Calculated properties

[DFT (LDA)] calcite-type gallium orthoborate: average volume per atom = 8.5 Å3/atom; vs expt.: volume 8.53 Å³/atom (100 K, diffraction)
[r2SCAN-L] Hf3TiCN3 (space group Pmm2): average volume per atom = 11.3 Å3/atom
[DFT-PBEsol] calcite CaCO3 (space group R-3c), at 8 GPa: average volume per atom = 11.1 Å3/atom; vs expt.: CaCO3 (R-3c) at ambient pressure: volume 12.27 Å³/atom (diffraction)
[optB86b-vdW] Cu5In (space group P-6m2): average volume per atom = 13.8 Å3/atom
[DFT-PBEsol] Hf2V2C3N (space group Pmmm): average volume per atom = 10.6 Å3/atom
[r2SCAN+SOC] Lu3ScB8 (space group P6/mmm), +1% biaxial strain in the (11-20) plane: average volume per atom = 11.0 Å3/atom
[PET-OMat-S+D3(BJ) (machine-learned potential)] In2SSeTe (space group Cm): average volume per atom = 30.0 Å3/atom
[PET-OMat-S (machine-learned potential)] Ru2AlSi (space group Fm-3m), +0.5% uniaxial strain along [110]: average volume per atom = 13.0 Å3/atom
[rev-vdW-DF2] VRuCoSi3 (space group R3m), at 3 GPa: average volume per atom = 14.0 Å3/atom
[PET-OMat-S (machine-learned potential)] CaIr2SiGe (space group I4mm): average volume per atom = 17.6 Å3/atom
[PET-OMAD-S (machine-learned potential)] Zr2S (space group P63/mmc): average volume per atom = 19.7 Å3/atom
[DFT-PBEsol] Si3P4 (space group Fd-3m): average volume per atom = 16.9 Å3/atom
[DFT (r2SCAN)] In4AlGaN6 (space group Pm): average volume per atom = 13.9 Å3/atom
[hybrid DFT (HSE06)] CoMn (space group Pm-3m) (remark: doubtful): average volume per atom = 14.1 Å3/atom
[r2SCAN+SOC] MoAlSi (space group Fdd2): average volume per atom = 14.2 Å3/atom
[HISS] Pb4CGe3 (space group P3m1): average volume per atom = 27.2 Å3/atom
[PET-OMat-S (machine-learned potential)] ScCuOS (space group P4/nmm): average volume per atom = 13.8 Å3/atom
[DFT (LDA)] Hf2SnSb3 (space group P-4m2): average volume per atom = 22.8 Å3/atom
[DFT (LDA)] CaSeS (space group Cmcm): average volume per atom = 22.7 Å3/atom
[PET-OMAD-S (machine-learned potential)] CuPt-ordered Ga0.5Al0.5As, at 2 GPa: average volume per atom = 22.2 Å3/atom
[DFT (LDA)] Cs2H2FBr3 (space group Fmm2): average volume per atom = 28.4 Å3/atom
[MS-B86bl] TaTi2Mo3 (space group P4/mmm): average volume per atom = 16.0 Å3/atom
[DFT (r2SCAN)] rock salt gallium mononitride: average volume per atom = 9.4 Å3/atom; vs expt.: GaN (P63mc): volume 11.52 Å³/atom (diffraction)
[DFT-PBEsol] Au3Ag4 (space group Immm), +2.4% uniaxial strain along [010]: average volume per atom = 16.8 Å3/atom